manganese (space group #229)
functional: optB86b-vdW
remark: not the ground state; doubtful
magnetic moment: 0.66 μB per atom

Co4AgCu3 (space group I4/mmm), +0.8% uniaxial strain along [001]
functional: EAM (force field)
energy relative to the unstrained cell: 0.151 meV/atom
uniaxial stress, positive in tension: 0.500 GPa

Ta2PdSe6, two-dimensional structure, -1.6% uniaxial strain in its plane, at right angles to a shortest lattice vector
functional: MACE-MPA-0 (machine-learned potential)
energy relative to the unstrained cell: 2.367 meV/atom
uniaxial stress, positive in tension: -1.335 N/m

C15 LuFe2 (space group #227), spins ferromagnetic
functional: DFT-PBE
magnetic moment: 1.03 μB per atom
measured: LuFe2 (Fd-3m): saturation moment per atom = 0.95 μB (lower end of the range 2.85-3.00 quoted from two earlier measurements)

hexagonal diamond silicon
functional: modified Tersoff (force field)
shear modulus (Hill average): 68.91 GPa
Young's modulus (Hill average): 168.3 GPa
energy relative to the diamond structure: 0.000 meV/atom
Poisson's ratio (Hill average): 0.221
Vickers hardness (empirical estimate): 10.41 GPa
longitudinal speed of sound in a polycrystal: 9.098 km/s
measured: Si (Fd-3m): shear modulus = 66.2 GPa, Young's modulus = 160 GPa (300 K, nominal value), Poisson's ratio = 0.28 (298 K), Knoop hardness = 1100 kgf/mm² (298 K); Si (diamond structure, Fd-3m): longitudinal speed of sound = 8433 m/s

Eu2Fe15Ga2B3 (space group #166)
functional: PBE+U
volume: 12.9 Å³ per atom

Ge5HfN8 (space group #82)
functional: SevenNet-l3i5+D3(BJ) (machine-learned potential)
elastic constant C11: 153.3 GPa
elastic constant C12: 237.7 GPa
elastic constant C13: 142.1 GPa
elastic constant C33: 188.6 GPa
elastic constant C44: 91.83 GPa

zirconium disulfide (space group #141)
functional: AM05
remark: doubtful: it includes the strain energy of another functional's geometry
energy relative to the P42/nmc structure: -98.80 meV/atom